DFT results

a hybrid's calculation of manganese's light (HSE06 ΔSCF on r2SCAN+U's structure, scaled to measurement) run on AlZnON (Pmc2_1, No. 26) finished: E_em(Mn²⁺) = 1.695 eV